First-principles data

[PBE] CeYCu2Zn2P4 (space group Pc, no. 7), 2 + 2 superlattice: density = 5.541 g/cm³, mean distance to the nearest neighbour = 2.483 Å, lattice constant a = 6.615 Å, lattice constant b = 7.992 Å, lattice constant c = 6.925 Å, β of the conventional cell = 90.06 °
[PBE] BaCdAsF (space group P4/nmm, no. 129): volume = 24.0 Å³ per atom
[HSE06] WSSe, sheet: theoretical band gap = 2.40 eV
[PBE] MoTe2, nanosheet, two layers, turned 180°, Te over Te: theoretical band gap = 1.12 eV
[PBEsol] SnPb3Se4 (space group R3m, no. 160): volume = 28.1 Å³ per atom
[GLLB-SC] 4H-ZnS (space group P63mc, no. 186): theoretical band gap = 3.81 eV [observed: band gap = 3.85 eV (4H)]
[optB88-vdW] TiPtGe2 (space group Pmn21, no. 31): volume = 17.3 Å³ per atom
[HSE06+D3(BJ)] Bi2SSe2, sheet, two layers, parallel, Se over S: theoretical smallest direct gap = 0.973 eV
[PBE+D3(BJ)] PtSe2, nanosheet, two layers, turned 180°, Se over Se: binding energy of the two layers = 0.280 J/m²
[PBEsol] MgCdPbZnTe4 (space group Cm, no. 8), 2 + 2 superlattice: volume = 33.5 Å³ per atom
[HSE06@PBE] ordered In0.5Ga0.5S, nanosheet, two layers, parallel, S over In (remark: doubtful): ionization potential = 6.79 eV
[HSE06] ordered Ba0.5Sr0.5TiO3 (space group P4/mmm, no. 123), 1 + 1 superlattice: theoretical band gap = 3.25 eV [observed: Ba0.5Sr0.5TiO3 (alloy, Pm-3m): optical gap = 3.2 eV (film, spin-coated at 8000 rpm on Si(100), annealed 850 C, reflectance Tauc plot)]
[LDA] GeScSbSe4, nanosheet, two layers, turned 180°, Se over Se: ionization potential = 5.17 eV
[PBEsol] Ta2HfNbV2C4 (space group Pc, no. 7), 2 + 2 superlattice: density of states within about 0.4 eV of the Fermi level = 0.329 states/eV per atom
[PET-OMat-S+D3(BJ) (machine-learned potential)] Be2Br3Cl (space group Cm): volume = 25.4 Å³ per atom
[HSE06@PBE] LiAgTa2O6 (space group R-3, no. 148), 2 + 2 superlattice: theoretical band gap = 3.84 eV
[PBE+D3(BJ)] ScSbSe2Te, nanosheet, two layers, turned 180°, Te over Se: lattice constant a = 3.985 Å, mean distance to the nearest neighbour = 2.803 Å, height between the outermost atoms = 17.18 Å, spacing of the two layers' centres = 10.40 Å
[r2SCAN] SnPbCSi (space group Pmm2, no. 25), 1 + 1 superlattice: formation energy = 0.85 eV per atom
[rev-vdW-DF2] GaSe, nanosheet, two layers, turned 180°, Se over a hollow: electron affinity = 4.33 eV
[PBEsol] ordered W0.5Mo0.5PAs (space group Cm, no. 8): theoretical band gap = 0.00 eV
[PBEsol] Mn6Zn2CN (space group P4/mmm): density of states within about 0.4 eV of the Fermi level = 0.958 states/eV per atom, spin polarisation near the Fermi level = -21.15 %, largest spin moment on one atom = 1.730 μB
[HSEsol] GaTe, nanosheet, two layers, parallel, Te over a hollow (remark: doubtful): electron affinity = 3.81 eV
[PBE] InGaAl4P2As4 (space group Pmm2, no. 25), 1 + 1 superlattice: mean distance from In to its 4 nearest neighbours = 2.600 Å
[PET-OMat-S (machine-learned potential)] ordered Sn0.5Ge0.5Se0.25S0.25Te0.5 (space group P4mm, no. 99), 1 + 1 superlattice: formation energy = -0.25 eV per atom
[LDA] SnSb2Se2Te2, nanosheet (remark: doubtful): ionization potential = 5.28 eV
[LDA] NbS2, nanosheet, two layers, parallel, S over S: density of states within about 0.2 eV of the Fermi level = 0.833 states/eV per atom
[revTPSS] Ta2MoCo (space group Fm-3m): net magnetic moment = 0.25 μB per atom
[r²SCAN+D4] BiSbSTe2, nanosheet (remark: doubtful): electron affinity = 4.20 eV
[LAK] face-centered cubic Al: volume = 15.8 Å³ per atom [observed: volume = 16.60 Å³/atom (diffraction)]
[PBE] ScInO3 (space group P-3m1, no. 164), 2 + 2 superlattice (remark: doubtful: it includes the strain energy of another functional's geometry): formation energy = -2.39 eV per atom
[PBEsol] Pt2BiSn (space group P-6m2, no. 187): formation energy = -0.40 eV per atom
[LDA] FeBr2, nanosheet, two layers, turned 180°, Br over Br: net magnetic moment = 1.33 μB per atom